Calculated properties

crystal & space group & case & method & remark & result & experiment \\
\hline
beta-Sn & I41/amd & +1.5% uniaxial strain along [100] & r2SCAN meta-GGA & - & lattice constant c 3.195 Å; density 7.115 g/cm³; mean distance to the nearest neighbour 3.054 Å; shortest distance from Sn to its first shell of neighbours 3.054 Å; longest distance from Sn to its first shell of neighbours 3.195 Å; mean transverse strain -0.503 % & unstrained Sn (I41/amd): density 7.2984 g/cm³ (293 K); unstrained Sn (beta (white tin), I41/amd): a = 5.832, c = 3.182 Å (298 K, average of several determinations) \\
Na2SrSnTe4 & I-42m & - & r2SCAN meta-GGA & - & hole mass (harmonic mean over directions) 0.567 m_e & - \\
CoNi$_2$MgC & P4/mmm, No. 123 & - & PBEsol+DMFT & - & largest lasting moment of a d shell in the paramagnet 0.350 μB; largest instantaneous moment of a d shell 1.426 μB; mass enhancement of the quasiparticles 1.474 & - \\
Al4NP2As & Pm & - & HSE06 hybrid DFT & doubtful: it includes the strain energy of another functional's geometry & formation energy -0.70 eV/atom & - \\
Sr$_2$ZnGe$_3$ & Cm, No. 8 & - & HSE03 & - & theoretical band gap 0.00 eV & - \\
In4Te3N & Pm-3m & - & PET-OMAD-S (machine-learned potential) & - & elastic Debye temperature 205.1 K & - \\
FrCdCl$_3$ & Pm$\bar{3}$m, No. 221 & applied [110]–[001] shear of +1.5% & r2SCAN meta-GGA & - & theoretical band gap 2.44 eV & - \\
RbLi2Bi & #160 & - & DFT (PBEsol) & - & elastic constant C33 30.00 GPa; elastic constant C44 0.96 GPa; Poisson's ratio (Hill average) 0.299 & - \\
B2 RuAl & Pm$\bar{3}$m, No. 221 & applied [001]–[110] shear of +4.5% & DFT-LDA & - & lowest optical phonon at the zone centre (negative if imaginary) 294.4 cm⁻¹ & - \\
BaSi$_2$ & P4$_3$32, No. 212 & (111)-plane biaxial strain: -1% & HSE06 hybrid DFT & - & lattice constant a 6.681 Å; density 4.310 g/cm³; mean distance to the nearest neighbour 2.732 Å; shortest distance from Si to its first shell of neighbours 2.424 Å; longest distance from Si to its first shell of neighbours 2.442 Å; strain normal to the (111) plane 0.411 % & unstrained BaSi2 (cubic SrSi2 type, P4332): a = 6.715 Å (metastable phase); unstrained BaSi2 (orthorhombic BaSi2 type, Pnma): density 3.68 g/cm³ \\
beta-Ga$_2$O$_3$ & - & +2% [010] uniaxial strain & DFT (PBEsol) & - & energy relative to the unstrained cell 3.313 meV/atom; uniaxial stress, positive in tension 4.966 GPa & - \\
CsAgH2I4 & I422 & on the lattice of CsKH2I4 & r2SCAN meta-GGA & without LO-TO splitting & highest zone-center phonon 652 cm-1 & - \\
GaAl3BAs5 & R3m & +0.75% biaxial strain in the (0001) plane & HSE06 hybrid DFT & - & lowest optical phonon at the zone centre (negative if imaginary) 50.93 cm⁻¹ & - \\
RbCuTe & P$\bar{6}$m2, No. 187 & - & DFT-LDA & - & volume 28.6 Å³/atom & - \\
Na2AgCl3 & Immm & +2% biaxial strain in the (001) plane & PBEsol+D3(BJ) & - & energy relative to the unstrained cell 2.606 meV/atom; mean in-plane stress, positive in tension 1.118 GPa & - \\
ScWN$_3$ & Pm, No. 6 & same cell size and shape as YWN$_3$ & AM05 & - & theoretical smallest direct gap 0.423 eV & - \\
15R-ZnS & - & (0001)-plane biaxial strain: +1.5% & r2SCAN meta-GGA & without LO-TO splitting & highest zone-center phonon 335 cm-1 & unstrained ZnS (F-43m): highest zone-centre phonon 278 cm⁻¹ (at 16 K, by Raman scattering) \\
LiAuO$_2$ & Cmcm, No. 63 & - & DFT (PBEsol) & - & electron effective mass 0.84 m_e & - \\
Cu$_2$InFeSe$_4$ & I$\bar{4}$2m, No. 121 & - & r2SCAN meta-GGA & - & magnetic moment 0.58 μB/atom & - \\
Hf3TeS2H3Br3 & Cm & - & rev-vdW-DF2 & - & hole mass (harmonic mean over directions) 0.771 m_e & - \\
CsK$_2$AsO$_4$ & I$\bar{4}$2m, No. 121 & pressure: 10 GPa & r²SCAN+D4 & without LO-TO splitting & highest zone-center phonon 844 cm-1 & - \\
AgCuGa2O4 & P-6m2 & - & r2SCAN meta-GGA & doubtful & lowest optical phonon at the zone centre (negative if imaginary) 44.19 cm⁻¹ & - \\
Na4Ni3Pd3 & Cm & - & HSE06 hybrid DFT & doubtful & energy of mixing from Na2Pd3 and Na2Ni3 in the Immm structure -130.6 meV/atom & - \\
GdOH & P4/nmm, No. 129 & - & DFT (PBEsol) & - & lowest optical phonon at the zone centre (negative if imaginary) 107.2 cm⁻¹ & - \\